Calculated properties

band alignment in G0W0 (on r2SCAN's bands) predicts that the (10-11) surface of CdSb2O6 in P-31m has an ionisation energy by G0W0 of 9.57 eV and an electron affinity by G0W0 at the most stable face of 5.47 eV.
VASP (PBEsol with hybrid band edges) gives GaP with 10^18.5 zinc dopant atoms per cubic centimetre, synthesized at 900 °C with the anion share set to 0.5 a log10 of the holes per cm³ of 18.35, an acceptor level of 0.0451 eV, a log10 of the compensating charge per cm³ of 16.04, a log10 of the solubility per cm³ of 19.90 and a supersaturation of -0.442 eV.
r²SCAN predicts that intermetallic YPaRu2 in Fm-3m, no. 225 has a volume of 19.8 Å³/atom.
r²SCAN predicts that cubic perovskite CsSrF3 has a magnetic moment of 0.00 μB/atom.
HSE gives bismuth bromide (BiBr3) in C2/m, no. 12 a calculated band gap of 3.49 eV.
HSE gives BiBO3 in Pnma a calculated band gap of 4.88 eV.
a hybrid's calculation of manganese's light (HSE06 ΔSCF on r2SCAN+U's structure, scaled to measurement) predicts that ZnAl2O4 spinel has an energy of Mn⁴⁺'s ²E line of 1.87 eV.
Our DFT code (PBEsol) predicts that MoS2: monolayer MoS2 with 2 C and 1 O added, and 2 S removed, structure da9a54 has an energy from the start of 0.59 eV.
VASP (PBEsol with hybrid band edges) gives CuI, doped with 10^18.5 cm⁻³ Li, grown at 350 °C with anion share 1 a log10 of the holes per cm³ of 19.48, an acceptor level of 0.150 eV, a log10 of the compensating charge per cm³ of 17.88, a log10 of the solubility per cm³ of 21.44 and a supersaturation of -0.363 eV.
GGA-PBEsol gives BaPdAg in P63/mmc a calculated band gap of 0.00 eV.
Our DFT code (PBEsol) predicts that BN: monolayer hexagonal BN with 3 C and 1 O added, and 3 B removed, structure c0d05a has an energy from the start of -3.31 eV.
r2SCAN+rVV10 gives Li3CaAlTe2Se2 in Pnma, no. 62 a magnetic moment of 0.00 μB/atom.
VASP (PBEsol with hybrid band edges) predicts that GaAs–GaP alloy (20% GaP) doped with Be to 10^17.23 cm⁻³, grown at 900 °C, anion share 0.57 and a hydrogen partial pressure of 10^−1 bar, with a post-growth anneal at 550 °C has a log10 of the holes per cm³ of 17.20.
r²SCAN gives radium barium titanium oxide (Ra2BaTiO5) in Fmmm, no. 69 a magnetic moment of 0.00 μB/atom.
r²SCAN predicts that technetium nickel carbide (Tc4NiC2) in C2/m, no. 12 (remark: the magnetic order is undecided) has a magnetic moment of 0.00 μB/atom.
HSE06 with PBE spin-orbit shift and PBE potential alignment predicts that GaP grown cation layer first on Si7Ge strained by +2.49%, with Al–Si pairs incorporated (remark: positive if it keeps its carrier in the second material) has a valence band offset of 1.18 eV and a conduction band offset of -0.0852 eV.
VASP (PBEsol, Makov-Payne) gives threefold vacancy beside Sn in HfO2 at Δμ(O) = −2 eV a depth of the first electron of 1.80 eV, a relaxation energy of the first electron of 1.35 eV, an optical depth of the first electron of 3.15 eV, a correlation energy U of -0.512 eV and a binding energy of 0.393 eV.
r²SCAN predicts that BaAlSiH in P3m1, no. 156 has a volume of 21.2 Å³/atom.
Our DFT code (PBEsol) predicts that SiC: 4H-SiC with 2 C added, structure a41706 has an energy from the start of 0.23 eV.
r2SCAN+rVV10 gives the (211) surface plane of lithium palladium telluride (LiPdTe) in F-43m, no. 216 a surface energy of 0.86 J/m2.
r²SCAN gives Li2BaSiSe4 in I-42m a density of 4.06 g/cm³, an energy above competing phases of -13 meV/atom and a cohesive energy of 3.92 eV/atom. In experiments on it, the density is 4.16 g/cm³ (tetragonal, calculated from X-ray cell).
r²SCAN predicts that BeRh2O4 in Fd-3m has a volume of 9.6 Å³/atom.
r²SCAN gives intermetallic Ra2ScRh3 in Immm, no. 71 a volume of 28.0 Å³/atom.
r²SCAN predicts that intermetallic LaThPa8 in P4/nmm, no. 129 has a calculated band gap of 0.00 eV.